Simulation summary

| Formula | Space group | System | Method | Mean atomic volume [Å³/atom] | experimental value |
|---|---|---|---|---|---|
| Hg4SSeTe2 | I-4 | - | Stillinger-Weber (force field) | 29.9 | - |
| zirconium pentatelluride (ZrTe5) | Cmcm | - | BEEF-vdW | 36.4 | - |
| BiIn4 | C2/m | - | PET-OMAD-S (machine-learned potential) | 26.9 | - |
| C6H12N2O8 | P-1 | external pressure of 6 GPa | rVV10 | 7.1 | C6H12N2O8 (P-1) at ambient pressure: volume = 8.99 Å³/atom (120 K, diffraction) |